Calculations on W4VN5 (P-6m2) with DFT (r2SCAN) yield a ΔH$_{f}$ of -0.43 eV per atom.
With DFT (PBEsol), we obtain for ordered Mg$_{0.5}$Cd$_{0.5}$S (I$\bar{4}$2d) (remark: without LO-TO splitting) a top zone-centre optical mode of 348 cm⁻¹.
With OFR2, we obtain for AuSr$_{2}$ (Pnnm) (-1.2% biaxial strain in the (010) plane) an average DOS within approximately ±0.2 eV of the Fermi level of 0.614 states/eV per atom, an E$_{strain}$ of 1.399 meV atom⁻¹ and a mean in-plane normal stress in the tension-positive convention of -0.350 GPa.
With CHGNet 0.3.0+D3(BJ) (machine-learned potential), we obtain for 2H-SnS2 (P-3m1) (+1.6% biaxial strain in the (10-10) plane) (remark: without LO-TO splitting) a top zone-centre optical mode of 265 cm⁻¹. Experiment gives unstrained SnS2 (P-3m1) a highest zone-centre phonon of 339 cm⁻¹ (single crystal, room-temperature far-infrared reflectivity).
With PET-OMat-S+D3(BJ) (machine-learned potential), we obtain for Co$_{2}$P$_{2}$SSe (P2$_{1}$) a polycrystalline shear wave velocity of 4.490 km/s and a θ$_{D}$ from elastic constants of 621.0 K.
With DFT (PBEsol), we obtain for Cu2HgSiS4 (Pc) a mean atomic volume of 18.8 Å³/atom.
With vdW-DF, we obtain for NNi$_{6}$Zn$_{2}$ (P4/mmm) (remark: doubtful: it includes the strain energy of another functional's geometry) a ΔH$_{f}$ of -0.14 eV per atom.
Calculations on PtRuW$_{2}$ (Amm2) with DFT (PBEsol) yield an electron-phonon resistivity at 300 K of 44.3 micro-ohm cm.
With DFT (r2SCAN), we obtain for Ga$_{2}$NP (P$\bar{4}$m2) (remark: without LO-TO splitting) a top zone-centre optical mode of 551 cm⁻¹.
With BEEF-vdW, we obtain for tungsten digermanide (WGe$_{2}$) (I4/mmm) an average DOS within approximately ±0.2 eV of the Fermi level of 0.305 states/eV per atom and an avg. Fermi velocity v$_{F}$ of 4.465 10⁵ m/s.
With DFT (PBEsol), we obtain for C$_{2}$Cr$_{2}$NNb (Amm2) (on the lattice of NbW2C2N) (remark: without LO-TO splitting) a top zone-centre optical mode of 556 cm⁻¹.
With DFT (PBEsol), we obtain for F$_{3}$La$_{3}$SSe$_{2}$ (R32) a θ$_{D}$ from elastic constants of 325.4 K.
Calculations on Ga$_{2}$NbO$_{8}$Ta (Cmmm) with DFT (PBEsol) yield an average high-frequency dielectric constant of 5.423 and a n$_{avg}$ (long-wavelength limit, mean over directions) of 2.329.
With DFT (PBEsol), we obtain for CsK2Br3 (Immm) a mean atomic volume of 39.2 Å³/atom.
With DFT (PBEsol), we obtain for RhRuSi$_{2}$Sr (I$\bar{4}$m2) an elastic tensor component C$_{33}$ of 116.8 GPa, an elastic tensor component C$_{44}$ of 74.48 GPa, a Drude ħω_p (rms average over x, y and z) of 3.986 eV, an in-plane Drude plasma frequency of 3.466 eV, a c-axis Drude plasma frequency of 4.861 eV and a ρ × λ (directional average) of 16.14 10⁻¹⁶ Ω m².
With N12, we obtain for AgBa$_{2}$Cd$_{3}$ (R$\bar{3}$m) a calculated band gap of 0.00 eV.
Calculations on FI$_{3}$Rb$_{2}$V (Immm) (on the lattice of K2VI3F) with HSEsol yield a calculated band gap of 2.53 eV.
With PET-OMat-S (machine-learned potential), we obtain for Ca$_{5}$NbO$_{6}$ (C2/m) a mean atomic volume of 13.6 Å³/atom.
With DFT (PBEsol), we obtain for CaO$_{3}$ (Aea2) (+1.5% biaxial strain in the (001) plane) an E$_{strain}$ of 2.053 meV atom⁻¹ and a mean in-plane normal stress in the tension-positive convention of 1.863 GPa.
With PET-OMAD-S (machine-learned potential), we obtain for Pb$_{6}$S$_{5}$ (C2/m) (-1% biaxial strain in the (001) plane) an E$_{strain}$ of 0.796 meV atom⁻¹ and a mean in-plane normal stress in the tension-positive convention of -0.476 GPa.
With DFT (r2SCAN), we obtain for ScIrCo4 (F-43m) an average DOS within approximately ±0.2 eV of the Fermi level of 0.787 states/eV per atom, a spin polarization near E$_{F}$ of -61.97 % and a highest spin moment of any atom of 1.906 μB.
With DFT (LDA), we obtain for AuTi$_{2}$ (I4/mmm) (remark: without LO-TO splitting) a top zone-centre optical mode of 314 cm⁻¹.
Calculations on GaAlN2 (R3m) (+0.5% uniaxial strain along [11-20]) with DFT (r2SCAN) yield an E$_{strain}$ of 0.247 meV atom⁻¹ and a uniaxial stress (tension positive) of 1.539 GPa.
Calculations on CoIrNb (P6$_{3}$/mmc) (+3.6% uniaxial strain along [11-20]) with DFT (PBEsol) (remark: without LO-TO splitting) yield a top zone-centre optical mode of 255 cm⁻¹.
Calculations on ordered Ta$_{0.5}$Nb$_{0.5}$Au (P4/mmm) with DFT (PBEsol) yield an electron-phonon resistivity at 300 K of 14.3 micro-ohm cm.
Calculations on HI$_{2}$Nd (P6$_{3}$/mmc) with r²SCAN+D3(BJ) yield a directionally averaged hole effective mass (harmonic mean) of 1.587 m_e and a highest spin moment of any atom of 2.706 μB.
With HISS, we obtain for Ta3W2Ru (Cmm2) a mean atomic volume of 16.3 Å³/atom.
With DFT (r2SCAN), we obtain for Hg$_{3}$La$_{2}$Sr (P4/mmm) a mean atomic volume of 30.3 Å³/atom.
Calculations on GePd$_{2}$ (P4/nmm) with DFT (LDA) yield an average DOS within approximately ±0.2 eV of the Fermi level of 0.175 states/eV per atom and an energy difference ΔE with respect to the P$\bar{6}$2m phase of 59.55 meV atom⁻¹.
Calculations on Cu$_{4}$PtTi (F$\bar{4}$3m) with DFT (PBEsol) yield a B$_{0}$ of 193 GPa.
Calculations on CoO$_{3}$Ta (R$\bar{3}$) with PET-OMat-S (machine-learned potential) yield a Voigt–Reuss–Hill shear modulus of 43.61 GPa, an isotropic Young's modulus in the Voigt–Reuss–Hill (VRH) scheme of 117.3 GPa, an elastic tensor component C$_{11}$ of 223.6 GPa, an elastic tensor component C$_{12}$ of 140.1 GPa, an elastic tensor component C$_{13}$ of 87.76 GPa and an elastic tensor component C$_{33}$ of 132.1 GPa.
With DFT (PBEsol), we obtain for In2GaAlAs3P (Cm) a calculated direct band gap of 0.450 eV.